Calculated properties

| compound | symmetry | system | experiment | method | remark | electron effective mass m* [m0] |
|---|---|---|---|---|---|---|
| macedonite (lead titanate) | - | +3% uniaxial deformation along [001] | - | PBEsol | doubtful | 0.89 |
| RbSn2N3O12 | R-3, No. 148 | - | - | PBEsol+D3 | - | 1.09 |
| wurtzite zinc oxide | - | -1% uniaxial deformation along [1-100] | unstrained ZnO (P63mc): electron mass = 0.24 mₑ | LDA | - | 0.15 |
| SnSi4C5 | I-4m2 | - | - | LDA | - | 0.30 |
| TiSiC2 | P-4m2, No. 115 | - | - | PBE | - | 0.51 |
| Nb2SnO6 | P-3m1, No. 164 | pressure: 4 GPa | - | r2SCAN | doubtful | 1.36 |
| ordered In0.5Ga0.5S | P-3m1, No. 164 | - | - | optB88-vdW | - | 0.13 |
| ordered Si2.5Ge0.5P4 | Cc, No. 9 | - | - | WC | - | 0.38 |
| NaLi2Bi3S6 | C2/m, No. 12 | - | - | PBEsol | - | 0.25 |
| Ga5ScN6 | R3 | on the lattice of Ga5AlN6 | - | r2SCAN | - | 0.24 |
| ZnSiO3 (zinc metasilicate) | R32, No. 155 | -3% axial strain along [0001] at fixed cross-section | - | PBEsol | - | 0.33 |
| BaO (barium oxide) | P4/nmm, No. 129 | - | BaO (phase not stated): electron mass = 0.59 m_e (600 K, Hall mobility) | PBEsol | - | 0.41 |
| GeSiO4 | Cmmm | +2% uniaxial strain along [100] | - | r2SCAN | - | 0.36 |
| BaSrTi2O6 (BST50) | Amm2, No. 38 | pressure: 2 GPa | - | r2SCAN | - | 0.65 |
| GaAl2Sb3 | I-4m2 | +0.5% uniaxial strain along [001] | - | PBEsol | - | 0.07 |
| Pb2HfZrO6 | R3m, No. 160 | pressure: 6 GPa | - | RPBE | - | 0.34 |
| ordered InSe0.5S0.5 | Pmn2_1, No. 31 | under biaxial strain of +1.6% in the (001) plane | - | PBE | doubtful | 0.50 |
| Bi4Se3Te3 | - | sheet | - | revTPSS | - | 0.10 |
| Hf2ZrGeO8 | P2, No. 3 | - | - | r2SCAN | - | 1.20 |
| ScInSi2O7 | C2 | +0.75% shear strain between [010] and [001] | - | PBEsol | - | 0.52 |
| tetragonal strontium magnesium tungstate | - | under biaxial strain of -2.4% in the (001) plane | - | LDA | - | 1.21 |
| SiC (silicon carbide) | P-6m2, No. 187 | +2% axial strain along [1-100] at fixed cross-section | unstrained SiC (α, P63mc): electron mass = 0.6 m_e (averaged effective mass) | rev-vdW-DF2 | - | 0.37 |
| ScB2N3 | Amm2, No. 38 | - | - | LDA | doubtful: the gap is so narrow that the bands may be inverted | 0.97 |
| WMoO6 | P4cc | - | - | PBEsol | doubtful | 0.24 |